1. Y3ScS6 (R3): r2SCAN rigidity modulus 30 GPa, tensile modulus 81 GPa
2. SrAg (Pnma): r2SCAN rigidity modulus 15 GPa, tensile modulus 39 GPa
3. NaGe3P3 (Pmc21): r2SCAN rigidity modulus 20 GPa, tensile modulus 50 GPa
4. MgZn2Te3 (Cc): r2SCAN+rVV10 rigidity modulus 20 GPa, tensile modulus 52 GPa
5. Cr₂Mg₃O₇ (Cmc2₁, no. 36): r2SCAN+U rigidity modulus 107 GPa, tensile modulus 270 GPa
6. Al₂B₂V₃ (Cmmm, no. 65): r2SCAN rigidity modulus 118 GPa, tensile modulus 284 GPa
7. CaHfO₃ (calcium hafnium oxide) (Cmcm, no. 63): r2SCAN rigidity modulus 78 GPa, tensile modulus 199 GPa
8. BaP₂ (P2₁/c, no. 14): r2SCAN rigidity modulus 23 GPa, tensile modulus 57 GPa
9. Bi₂PdZr₆ (P6̄2m, no. 189): r2SCAN rigidity modulus 59 GPa, tensile modulus 150 GPa
10. ZnMnTeO6 (P-31c): r2SCAN+U rigidity modulus 67 GPa, tensile modulus 174 GPa
11. Cr₅Se₈ (C2/m, no. 12): r2SCAN rigidity modulus 34 GPa, tensile modulus 86 GPa
12. NTi₄ (C2/m, no. 12): r2SCAN rigidity modulus 91 GPa, tensile modulus 228 GPa
13. AuS₂Y (P6₃/mmc, no. 194): r2SCAN rigidity modulus 11 GPa, tensile modulus 31 GPa
14. S₃SbSc (P2₁/m, no. 11): r2SCAN rigidity modulus 15 GPa, tensile modulus 37 GPa
15. Ag₂Cu₂O₃ (I4₁/amd, no. 141): r2SCAN rigidity modulus 19 GPa, tensile modulus 53 GPa
16. KNb₄O₆ (P4/mmm, no. 123): r2SCAN rigidity modulus 107 GPa, tensile modulus 272 GPa
17. Fe₄Pt (I4/m, no. 87): r2SCAN rigidity modulus 85 GPa, tensile modulus 224 GPa
18. Hf₂IrMn₃ (R3̄m, no. 166): r2SCAN rigidity modulus 89 GPa, tensile modulus 220 GPa
19. pseudowollastonite-type strontium metagermanate: r2SCAN rigidity modulus 38 GPa, tensile modulus 97 GPa
20. Ag₆CdGa (P4/mmm, no. 123): r2SCAN rigidity modulus 22 GPa, tensile modulus 62 GPa
21. AcGe₂Ir₂ (P4/nmm, no. 129): r2SCAN rigidity modulus 57 GPa, tensile modulus 151 GPa
22. ILaSe (R3̄m, no. 166): r2SCAN rigidity modulus 6 GPa, tensile modulus 17 GPa
23. CaCe₂N₃ (C2/m, no. 12): r2SCAN rigidity modulus 72 GPa, tensile modulus 182 GPa
24. CaNaO₆TaTi (Pc, no. 7): r2SCAN rigidity modulus 95 GPa, tensile modulus 237 GPa
25. AlAuY₂ (Fm3̄m, no. 225): r2SCAN rigidity modulus 31 GPa, tensile modulus 81 GPa
26. Ba2P7Br (P21/m): r2SCAN+rVV10 rigidity modulus 19 GPa, tensile modulus 49 GPa
27. C₂HfTa (R3̄m, no. 166): r2SCAN rigidity modulus 220 GPa, tensile modulus 529 GPa [expt.: C2HfTa (alloy, Fm-3m): Young's modulus = 559.3 GPa]
28. Ge₆N₄O₉Sr₃ (P3, no. 143): r2SCAN rigidity modulus 38 GPa, tensile modulus 97 GPa
29. Sc3MgAg4 (P4/mmm): PBEsol rigidity modulus 32 GPa, tensile modulus 84 GPa
30. Ca6Mg2N (Fm-3m): r2SCAN rigidity modulus 15 GPa, tensile modulus 38 GPa
31. AlNi₂Y₂ (Immm, no. 71): r2SCAN rigidity modulus 37 GPa, tensile modulus 99 GPa
32. N₂PoZr₂ (P6₃/mmc, no. 194): r2SCAN rigidity modulus 59 GPa, tensile modulus 154 GPa